With DFT (LDA), we obtain for PbZn4SeTe4 (space group R3m) a volume per atom of 28.7 A^3/atom.

With DFT (r2SCAN), we obtain for MgHgSeTe (space group Pmm2) a volume per atom of 31.1 A^3/atom.

With DFT-PBEsol, we obtain for HfZr2SiO8 (space group I-4) (at 20 GPa) an average electron effective mass of 1.32 mₑ.

Calculations on fcc titanium with revTPSS yield a bulk modulus K of 117 GPa. Experiment gives Ti (P63/mmc) a bulk modulus of 110 GPa (polycrystal, 99.0% Ti, annealed bar).

With DFT-PBE, we obtain for NbTa2AsO10 (space group Pm) (at 15 GPa) a theoretical electronic band gap of 0.41 eV.

Calculations on ScNbO4 (scandium niobate) (space group P-4m2) with MS2 (remark: doubtful: it includes the strain energy of another functional's geometry) yield a heat of formation of -3.05 eV atom⁻¹.

With PBE+D3(BJ), we obtain for WMoS4 (space group Pmma) (at 3 GPa) a cell length a of 11.74 angstrom, a unit-cell parameter b of 3.127 angstrom, a unit cell dimension c of 5.417 angstrom, a calculated density of 6.813 g/cm^3, an average nearest-neighbor distance of 2.393 angstrom and a minimum distance from S to its nearest neighbors of 2.391 angstrom.

Calculations on GaInNAs (space group R3m) (+3% uniaxial strain along [11-20]) with DFT-PBEsol yield a density of states N(E) averaged over approximately EF ± 0.2 eV of 0.291 states/eV per atom, a strain energy Es of 2.360 meV per atom and a uniaxial stress (+ tensile, − compressive) of 1.218 GPa.

With r²SCAN+D3(BJ)-ATM, we obtain for a sheet of SnSeS (+0.75% biaxial strain in its plane) a strain energy Es of 1.318 meV per atom and an average in-plane stress (tensile positive) of 0.679 N/m.

With DFT (r2SCAN), we obtain for MgPb2H6 (space group I4/mmm) an electronic DOS g(EF) of 0.057 states/eV per atom.

With DFT-PBE, we obtain for NbTaGa6 (space group C2/m) a volume per atom of 16.1 A^3/atom.

With LAK, we obtain for TaHfCN (space group R3m) a density of states N(E) averaged over approximately EF ± 0.2 eV of 0.290 states/eV per atom and an average Fermi velocity of 7.701 10⁵ m/s.

Calculations on Al7Pt3MoW (space group P312) (-4.5% biaxial strain in the (11-20) plane) with PET-OMat-S (machine-learned potential) yield a volume per atom of 14.7 A^3/atom.

Calculations on AlSc2N3 (space group P-3m1) with DFT (r2SCAN) yield a direction-averaged hole mass mh (harmonic mean) of 0.441 mₑ.

With DFT (LDA), we obtain for alpha-pentatantalum trisilicide (space group I4/mcm) a volume per atom of 15.4 A^3/atom. Experiment gives Ta5Si3 (I4/mcm) a volume of 15.76 Å³/atom (diffraction).

Calculations on Al4SeS3 (space group P-6m2) with PBE+D3(BJ) yield a theoretical electronic band gap of 1.27 eV.

Calculations on MoTiS4 (space group P-6m2) (-1.5% uniaxial strain along [1-100], other dimensions held) with rSCAN (remark: doubtful) yield a density of states N(E) averaged over approximately EF ± 0.2 eV of 0.128 states/eV per atom.

Calculations on Zn2Mg3Se5 (space group Immm) with MACE-MPA-0 (machine-learned potential) (remark: without LO-TO splitting) yield an ω_max(Γ) of 262 cm-1.

Calculations on AuGaSeTe (space group P4/mmm) with DFT-PBE (remark: without LO-TO splitting) yield an ω_max(Γ) of 173 cm-1.

With SevenNet-l3i5 (machine-learned potential), we obtain for FeCo (space group P-6m2) (-1.5% biaxial strain in the (0001) plane) a volume per atom of 10.8 A^3/atom. As measured, unstrained FeCo (Pm-3m) has a volume of 11.66 Å³/atom (diffraction).

Calculations on LiSbS2 (space group C2/c) with DFT (r2SCAN) (remark: doubtful) yield an average nearest-neighbor distance of 2.529 angstrom.

Calculations on CuBSi (space group P6_3/mmc) (on the lattice of AuBSi) with DFT-PBEsol yield an average nearest-neighbor distance of 2.267 angstrom and an average nearest-neighbor distance at the 12-coordinate Cu site of 2.821 angstrom.

With GFN1-xTB (tight binding), we obtain for MoNbS4 (space group R3m) a volume per atom of 16.8 A^3/atom.

With DFT-PBE, we obtain for LaVO3 (space group Imma) (on the lattice of YVO3) a theoretical electronic band gap of 0.00 eV. Experiment gives unstrained LaVO3 (perovskite, Pnma) an optical gap of 1.0 eV (approximate value).